Calculated properties

compound	space group	system	method	E_f [eV/atom]	measured
BaSi3	P63/mmc	-	r2SCAN+rVV10	-0.26	-
CuGaSnS4	I-4	-	r²SCAN	-0.59	-
trigonal Sb7Ti2Zr8	P-31m	-	r²SCAN	-0.78	-
orthorhombic O3TiTl2	Cmcm	-	r2SCAN+rVV10	-2.03	-
tetragonal CsHNb2O5	I41md	-	r²SCAN	-2.43	-
monoclinic sodium trifluoroberyllate	Cc	-	r2SCAN+rVV10	-3.32	-
cubic zinc sulfide	-	-	r²SCAN	-0.98	formation enthalpy -206.1 kJ/mol
Mg2Ti3B2O4	P-6m2	-	HSE	-2.25	-
rhombohedral CF2Li4N2	R-3m	-	HSE	-1.72	-
tetragonal As3BaZn4	P4/mmm	spin-unpolarized	r²SCAN	-0.47	-
hexagonal HfN2Zn	P63mc	-	r2SCAN+rVV10	-1.23	-
CuAlSbI	Pmm2	-	HSE	-0.13	-
Ti3O5F	P4/mmm	-	GGA-PBEsol	-3.04	-
trigonal BiO6SbSn	P312	-	HSE	-1.44	-
tetragonal BiClO2Pb	I4mm	-	r2SCAN+rVV10	-1.48	-
rhombohedral Br6MnPt	R-3	-	r2SCAN+U+rVV10	-0.60	-